DFT results

crystal & symmetry & system & theory & remark & result & expt. \\
\hline
Sr2ScSbO6 & R-3 & - & r²SCAN & - & volume per atom 13.0 Å3/atom & - \\
MgLa2HfO6 & R-3 & - & r2SCAN+D3(BJ) & - & volume per atom 12.9 Å3/atom & - \\
BeMg4Se5 & I-4 & using the BeCd4Se5 cell parameters & DD-r2SCANH & - & calculated direct gap E_g,dir 4.283 eV & - \\
Cs2NiF5 & P4/mmm & uniaxially strained by -3.6% along [001] & PBEsol+U & - & maximum local spin moment 2.197 μ_B & - \\
ordered CuIn0.5Al0.5Se1.5S0.5 & P1 & - & rSCAN & - & calculated E_gap 0.79 eV & - \\
ScAsO4 & Pbcn & - & r²SCAN & - & E_f -2.40 eV atom⁻¹ & - \\
Sc3Zn2Ga & P-3m1 & - & HSEsol+SOC & - & calculated E_gap 0.00 eV & - \\
orthorhombic SiS2 & Ibam & +3% uniaxial strain along [100] & PET-MAD-S 1.6+D3(BJ) (machine-learned potential) & - & lowest Γ-point phonon frequency excluding acoustic modes (imaginary reported as negative) 72.36 cm^-1 & - \\
SrPbTe2 & R-3m & - & GGA-PBEsol & - & E_f -1.03 eV atom⁻¹ & - \\
Rh3Zn5 & Cmmm & - & LDA & - & calculated E_gap 0.00 eV & - \\
NiAuTe & F-43m & - & vdW-DF3-opt1 & - & electronic DOS in a window of about ±0.2 eV centered on the Fermi energy 0.526 states/eV per atom; ⟨v_F⟩ 6.110 10⁵ m/s; Voigt–Reuss–Hill shear modulus 11.50 GPa; Young's modulus E in the Hill approximation 33.38 GPa; elastic stiffness coefficient c11 137.1 GPa; elastic stiffness coefficient c12 104.0 GPa & - \\
NaAgHgSiSeTe3 & P1 & - & PET-OMAD-S (machine-learned potential) & - & E_f -0.25 eV atom⁻¹ & - \\
TaMo3Ni2 & Fmm2 & - & HSE & - & lowest Γ-point phonon frequency excluding acoustic modes (imaginary reported as negative) 75.78 cm^-1 & - \\
Nb2SiC & P6_3/mmc & - & PET-OMAD-S (machine-learned potential) & without LO-TO splitting & highest-frequency Γ mode without LO–TO splitting 612 cm^-1 & - \\
pyrite-type SiAs2 & Pa-3 & - & PET-OMAD-S (machine-learned potential) & - & volume per atom 18.3 Å3/atom & volume = 18.21 Å³/atom (diffraction) \\
BeMgCd2TeSe3 & Cm & - & GGA-PBEsol & - & bulk elastic modulus 52 GPa & - \\
ordered Cs1.5Rb0.5Se & P-4m2 & external pressure of 0.5 GPa & r2SCAN+D3(BJ)-ATM & without LO-TO splitting & highest-frequency Γ mode without LO–TO splitting 113 cm^-1 & - \\
BN & F-43m & uniaxially strained by +1.2% along [001] & TM & - & calculated E_gap 4.29 eV & unstrained BN (zincblende, F-43m): band gap = 6.4 eV (300 K) \\
Ta2AuZn & P4/mmm & - & rSCAN & - & volume per atom 16.5 Å3/atom & - \\
GaSbSe4 & P-42c & - & optB88-vdW & - & calculated E_gap 1.02 eV & - \\
Na2GaI3 & Immm & - & r²SCAN & - & E_f -1.20 eV atom⁻¹ & - \\
ordered Ca2MgTe2.5S0.5 & C2/m & - & r²SCAN & doubtful & conduction-band effective mass 0.40 m_0 & - \\
MgCN2 & I-4m2 & - & LDA & - & volume per atom 13.4 Å3/atom & - \\
MgLaPdAg & R3m & - & TM & doubtful: it includes the strain energy of another functional's geometry & E_f -0.41 eV atom⁻¹ & - \\
CaAg2In & Fm-3m & - & LDA & - & E_f -0.34 eV atom⁻¹ & - \\
InGaScP3 & P6_3mc & - & GGA-PBEsol & - & Debye temperature (elastic) 259.7 K & - \\
Pd2AuSn2 & P3m1 & - & GGA-PBEsol & - & volume per atom 19.2 Å3/atom & - \\
Na4BaAs2 & R-3m & - & r²SCAN & - & E_f -0.77 eV atom⁻¹ & - \\
ZrTaSi & Fmmm & - & GGA-PBEsol & - & Hill-averaged Poisson ratio 0.228; polycrystalline longitudinal sound velocity 5.843 km/s; polycrystalline shear wave velocity 3.470 km/s; Debye temperature (elastic) 444.3 K & - \\
ZrSn2S3Se3 & P3m1 & - & HSE06+D3(BJ) & - & calculated E_gap 1.24 eV & - \\
In2Al4P5As & P3m1 & on the lattice of In2Al4P5Sb & HSE & - & calculated direct gap E_g,dir 2.137 eV & - \\
La2AlSi2 & Immm & - & AM05 & - & electronic DOS in a window of about ±0.2 eV centered on the Fermi energy 0.751 states/eV per atom & - \\